Calculated properties

## rhombohedral elemental antimony (0001) surface (R-3m), 3.7 Å thick layer
LDA (VWN) results
calculated energy gap: 0.91 eV
lab value: bulk Sb (amorphous): band gap 0.1 eV

## FeC<sub>2</sub>N<sub>2</sub>S<sub>2</sub> (C2/m), two-dimensional (2D) nanosheet, 2-layer slab
GGA-PBEsol results
calculated energy gap: 0.00 eV
lab value: bulk FeC2N2S2 (C2/m): band gap 3.2 eV (powder, diffuse reflectance)

## zinc-blende GaAs (F-43m)
LDA results
calculated energy gap: 0.44 eV
lab value: band gap 1.43 eV (zincblende)

## Zn<sub>2</sub>SeO (Cmmm)
RPBE results
calculated energy gap: 0.31 eV

## KSnAs (10-10) surface (P6<sub>3</sub>mc), 7.1 Å thick layer
r²SCAN results
calculated energy gap: 0.49 eV
lab value: bulk KSnAs (P63mc): optical gap 0.65 eV (from a Tauc plot for an indirect gap, at an unstated temperature, by diffuse reflectance)

## AlB3P4 (P-43m)
LDA results
calculated energy gap: 0.80 eV

## cubic aluminium phosphide (110) surface, 9.7 Å thick layer
GGA-PBE results
calculated energy gap: 1.05 eV
lab value: bulk AlP (F-43m): band gap 2.5 eV (0 K)

## AuCu<sub>3</sub>Sn<sub>4</sub> (10-10) surface (P-3m1), 7.4 Å thick layer
PBE+D3(BJ) results
calculated energy gap: 0.00 eV